## orthorhombic CsPbBr3, ε_[100] = -2.4%, uniaxial
r2SCAN results
theoretical Eg: 3.22 eV

## chalcopyrite ZnSiN2, +1% (001) biaxial strain, out-of-plane dimension fixed
HSE06 results
theoretical Eg: 4.56 eV

## hexagonal Ba1 O1 Te1 Zn1 (P6_3mc, No. 186)
DD-r²SCANH+SOC results
theoretical Eg: 3.29 eV

## KH (P63/mmc)
HSE06 results
theoretical Eg: 4.15 eV

## orthorhombic Ba2 Cu1 O3 (Immm, No. 71), (001) plane strained biaxially by +1.5%
HSE06 results
theoretical Eg: 0.00 eV

## orthorhombic Al1 As1 Ga1 Sb1 (Pmm2, No. 25)
LDA results
theoretical Eg: 0.15 eV

## monoclinic Al1 As1 In3 N2 P1 (Pm, No. 6)
TASK results
theoretical Eg: 0.00 eV

## trigonal Cd2 Mg1 S2 Te1 (P3m1, No. 156), +4.5% (0001) biaxial strain, out-of-plane dimension fixed
HSE06 results
theoretical Eg: 1.11 eV

## tetragonal Ba1 Sn1 Te2 (P4/mmm, No. 123)
MS-PBEl results
theoretical Eg: 0.57 eV

## orthorhombic B1 Ca2 Co2 Si1 (Immm, No. 71), (100) plane strained biaxially by -3%
HISS results
theoretical Eg: 0.00 eV

## tetragonal Co1 Ni2 Pt1 (P4/mmm, No. 123)
PBEsol results
theoretical Eg: 0.00 eV

## tetragonal Al2 V1 Zr1 (P4/mmm, No. 123)
PBEsol+DMFT results
theoretical Eg: 0.00 eV

## SiBr3 (R-3), at 1 GPa
r²SCAN+D3(BJ) results
theoretical Eg: 4.49 eV

## monoclinic Lu1 O4 Sb1 (P2_1/c, No. 14)
HSE06 results
theoretical Eg: 3.91 eV

## trigonal Ba1 Bi2 Mn2 (P-3m1, No. 164)
LDA results
remark: not the ground state
theoretical Eg: 0.00 eV

## monoclinic Hf1 S6 Zr2 (C2/m, No. 12)
DD-r²SCANH results
theoretical Eg: 1.86 eV

## monoclinic Ba2 Bi4 Mg2 Sr1 (C2/m, No. 12)
PBEsol+D3(BJ) results
theoretical Eg: 0.00 eV

## tetragonal La2 O2 Te1 (I4/mmm, No. 139)
HSE06 results
theoretical Eg: 2.78 eV

## tetragonal Pd1 Rh5 (P4/mmm, No. 123)
HSE06 results
theoretical Eg: 0.00 eV

## monoclinic C4 Sc5 Y1 (C2/m, No. 12)
HISS results
theoretical Eg: 0.00 eV

## monoclinic Al1 C1 Cr2 (C2/m, No. 12)
HSE06 results
theoretical Eg: 0.00 eV
lab value: Al1 C1 Cr2 (P63/mmc): band gap = 0 eV (a metal, no gap)

## monoclinic BaCO3
B3PW91 results
theoretical Eg: 6.62 eV

## Mg3ScS4 (Cmmm)
HSE06 results
theoretical Eg: 0.00 eV

## hexagonal Nb2 Si1 (P6_3/mmc, No. 194)
PBEsol results
theoretical Eg: 0.00 eV

## hexagonal Ge1 Hf1 Ni2 (P6_3/mmc, No. 194)
LDA results
theoretical Eg: 0.00 eV

## Hf2Ti2CN2 (Imm2)
HSE06 results
theoretical Eg: 0.00 eV

## monoclinic ordered Sr0.5Ca0.5O2 (C2, No. 5)
HSE06 results
theoretical Eg: 5.12 eV

## cubic Li3Bi
PBEsol0 results
theoretical Eg: 1.49 eV
lab value: band gap = 0.7 eV (thermal gap)

## rhombohedral Ga1 In3 P3 Sb1 (R3m, No. 160), ε_[1-100] = -1.5%, uniaxial
HSE06 results
theoretical Eg: 0.68 eV

## monoclinic Ba3 S6 Sn1 Sr2 (C2, No. 5)
DD-r²SCANH results
theoretical Eg: 3.22 eV

## monoclinic Bi1 K2 S4 Y1 (P2/m, No. 10), ε_[100] = +2.25%, uniaxial
r²SCAN+D3(BJ) results
theoretical Eg: 2.52 eV

## tetragonal F6 K2 Lu1 Na1 (I4/m, No. 87)
HSE06 results
theoretical Eg: 8.60 eV